{"formula": "Nb3Al5", "sg": "Pmmm", "xc": "PBEsol", "calculated electronic band gap [eV]": 0.00}
{"formula": "tetragonal ZrHfPbBaO6", "sg": "No. 82", "xc": "HSE06", "calculated electronic band gap [eV]": 4.57}
{"formula": "GaInSe2", "case": "freestanding sheet", "xc": "HSEsol", "calculated electronic band gap [eV]": 2.52}
{"formula": "cubic LaSrRbTeO6", "sg": "No. 216", "case": "biaxially strained by -1.6% in the (111) plane", "xc": "HSE06@PBE", "remark": "doubtful: the cells may differ in a second way, such as a distortion that only some of them made, so their differences needn't come from the stated change", "calculated electronic band gap [eV]": 4.81}
{"formula": "TiV3O8", "sg": "P2/m", "xc": "revPBE", "calculated electronic band gap [eV]": 0.00}
{"formula": "monoclinic ZrO2", "sg": "P21/c", "observed": "band gap 5.5 eV", "xc": "HSEsol", "calculated electronic band gap [eV]": 5.15}
{"formula": "orthorhombic NiSb", "sg": "No. 63", "xc": "PBE", "calculated electronic band gap [eV]": 0.00}
{"formula": "trigonal ZnSiN2", "sg": "No. 156", "case": "P = 4.5 GPa", "xc": "LDA", "calculated electronic band gap [eV]": 1.13}